Simulation summary

When CB electrons in Sb2Se3 (space group R-3c) is calculated with HSE06 with spin–orbit coupling, the largest ratio of power factor to scattering time at room temperature is 28 ×10¹⁰ W/(m K² s), the largest ratio of power factor to scattering time at 600 K is 65 ×10¹⁰ W/(m K² s) and the largest ratio of power factor to scattering time at 900 K is 89 ×10¹⁰ W/(m K² s).

We ran r2SCAN+U on brownmillerite Ca2Fe2O5 (temp. 300 K) and found that its κ_L ∥ a (within one 100 nm grain) is 2.6 W m⁻¹ K⁻¹, its lattice contribution to the thermal conductivity along b within one grain of size 100 nm is 2.8 W m⁻¹ K⁻¹ and its κ_L along c in a single 100 nm grain is 2.9 W m⁻¹ K⁻¹.

When BaSi2P2 (space group P4_2mc) is calculated with DFT (r2SCAN) (remark: signs depend on the cell's orientation), the piezoelectric coefficient d15 is -1.1 pC/N, the piezoelectric coefficient d31 is 0.0 pC/N and the piezoelectric coefficient d33 is -0.3 pC/N.

We ran r2SCAN+U on ZrVO4 (space group P2/c) (at 300 K) and found that its cubic anharmonic force as a percentage of the harmonic force at classical thermal displacements is 13, its Γ_4ph as a percentage of Γ_total for heat-carrying phonons is 4 and its tunnelling contribution as a percentage of thermal conductivity is 6.

When CsCl-type MgRh (space group Pm-3m) is calculated with DFT (r2SCAN), the T_c (μ* = 0.10) is 0.00 K and the T_c (μ* = 0.16) is 0.00 K.

When SrAlIO6 (space group P-31c) is calculated with DFT (r2SCAN), the strontium phonon band centre is 131 cm-1, the aluminum phonon band centre is 420 cm-1, the iodine phonon band centre is 285 cm-1 and the oxygen phonon band centre is 483 cm-1.

When Cd5OS4 (space group I-4m2) is calculated with DFT (r2SCAN), the maximum squared thickness-shear coupling factor is 8.7 %, the maximum effective transverse piezoelectric coefficient e_31,f is 0.52 C m⁻² and the (e_31,f²/ε)_max is 3.0 GPa.

When Sb2OSe2 (space group C2/m) is calculated with r2SCAN+rVV10, the nearest-neighbour Sb–O distance is 2.02 angstrom and the nearest-neighbour Sb–Se distance is 2.58 angstrom.

We ran r2SCAN with spin–orbit coupling on CB electrons in C6H8BKN4 (space group Cmc2_1) and found that its largest ratio of power factor to scattering time at room temperature is 6.2 ×10¹⁰ W/(m K² s), its largest ratio of power factor to scattering time at 600 K is 12 ×10¹⁰ W/(m K² s) and its largest ratio of power factor to scattering time at 900 K is 16 ×10¹⁰ W/(m K² s).

We ran DFT (r2SCAN) on BaCO3 (space group C2/c) (remark: without LO-TO splitting) and found that its highest-frequency Γ mode without LO–TO splitting is 1458 cm-1. In experiments on BaCO3 (Pnma), the highest zone-centre phonon is 1520 cm⁻¹ (unpolarised Raman).

We ran r2SCAN with spin–orbit coupling on PbP7 (space group P2_1/c) (remark: The undoped crystal's own electrons and holes change the coefficient by 10 μV/K or more up to 10¹⁸ per cm³ at 900 K, and the second set's often at heavier doping and lower temperature too. Those values hang on the gap, and on giving electrons and holes the same relaxation time. r2SCAN usually makes a gap too narrow. HSE06 gives these bands a gap of 1.21 eV) and found that its intrinsic thermopower along the most conductive direction at 600 K is 715 μV K⁻¹, its intrinsic thermopower along the most conductive direction at 900 K is 543 μV K⁻¹, its thermoelectric power of the undoped crystal along its second-best conducting axis at 600 K is -187 μV K⁻¹, its thermoelectric power of the undoped crystal along its second-best conducting axis at 900 K is -108 μV K⁻¹, its intrinsic thermopower along the third most conductive direction at 600 K is -327 μV K⁻¹ and its intrinsic thermopower along the third most conductive direction at 900 K is -269 μV K⁻¹.

When Ba4Ir3O10 (space group Cmce) is calculated with DFT (r2SCAN), the root-mean-square displacement of oxygen atoms along a at 298 K is 0.104 angstrom, the rms displacement of O along the b axis at 298 K is 0.098 angstrom and the √⟨u_c²⟩ of O at 298 K is 0.103 angstrom.

We ran r2SCAN with spin–orbit coupling on Sr2CaIn2As4 (space group C2/m) (remark: The undoped crystal's own electrons and holes change the coefficient by 10 μV/K or more up to 10¹⁸ per cm³ at 600 K and up to 10¹⁹ at 900 K, and the second set's often at heavier doping and lower temperature too. Those values, of which some even have their sign reversed, hang on the gap, and on giving electrons and holes the same relaxation time. r2SCAN usually makes a gap too narrow. HSE06 gives these bands a gap of 0.73 eV) and found that its intrinsic σ/τ at room temperature is 0.00029 ×10¹⁸ per Ω m s, its intrinsic σ/τ at 600 K is 0.070 ×10¹⁸ per Ω m s and its intrinsic σ/τ at 900 K is 0.57 ×10¹⁸ per Ω m s.

When Ba5Pt2O9 (space group P321) is calculated with DFT (r2SCAN), the square root of the per-axis mean-square displacement (MSD) of Ba at 0 K is 0.038 angstrom, the square root of the per-axis mean-square displacement (MSD) of Pt at 0 K is 0.027 angstrom and the square root of the per-axis mean-square displacement (MSD) of O at 0 K is 0.059 angstrom.

We ran r2SCAN with spin–orbit coupling on mobile holes (h⁺) in zinc-blende AlAs (space group F-43m) and found that its absolute Seebeck coefficient S(T = 600 K) at doping level N = 1e+18 cm⁻³ is 616 μV K⁻¹, its absolute Seebeck coefficient S(T = 600 K) at doping level N = 1e+19 cm⁻³ is 419 μV K⁻¹, its absolute Seebeck coefficient S(T = 600 K) at doping level N = 1e+20 cm⁻³ is 234 μV K⁻¹ and its absolute Seebeck coefficient S(T = 600 K) at doping level N = 1e+21 cm⁻³ is 99 μV K⁻¹.

When CuO (space group I4/m) is calculated with DFT (r2SCAN), the copper phonon band centre is 209 cm-1 and the oxygen phonon band centre is 428 cm-1.